First-principles data

* CsReS4 [I41/amd]: DFT-HSE06 calculated direct gap Eg,dir 1.889 eV
* ZnSiN2 [R-3m], on the lattice of ZnGeN2: DFT-PBEsol calculated direct gap Eg,dir 2.152 eV
* Ba3Zr2S7 [I4/mmm, no. 139]: DFT-PBE calculated direct gap Eg,dir 0.705 eV [expt.: Ba3Zr2S7 (P42/mnm): band gap 1.28 eV (single crystal, 295 K, photoluminescence peak)]
* fluorite CdF2 [Fm-3m, no. 225]: DFT-HSE06 calculated direct gap Eg,dir 5.340 eV [expt.: smallest direct gap 8.7 eV]
* moissanite-6H (SiC), P63mc (form 2) before relaxation: PBE+D3(BJ) calculated direct gap Eg,dir 3.184 eV [expt.: SiC (3C, F-43m): smallest direct gap 6.0 eV (298 K)]
* SrCaHf2O6 [Fm-3m, no. 225]: SCAN calculated direct gap Eg,dir 4.260 eV
* K2TaSbO6 [P4/mmm], +1% uniaxial strain along [110]: rSCAN calculated direct gap Eg,dir 1.928 eV
* Rb2Au2I5Cl [Cm, no. 8], -1% (100) biaxial strain: HSE06@PBE calculated direct gap Eg,dir 1.010 eV
* ScB2N3 [P3m1, no. 156], keeping the AlB2N3 lattice: DFT-HSE06 calculated direct gap Eg,dir 2.614 eV
* As3N5 [Imm2, no. 44]: PBEsol+D3(BJ) calculated direct gap Eg,dir 1.593 eV
* cubic Rb2S: DFT (LDA) calculated direct gap Eg,dir 2.439 eV
* Mg2PCl [R3m, no. 160], under biaxial strain of +2.4% in the (0001) plane, other dimensions fixed: SCAN calculated direct gap Eg,dir 0.617 eV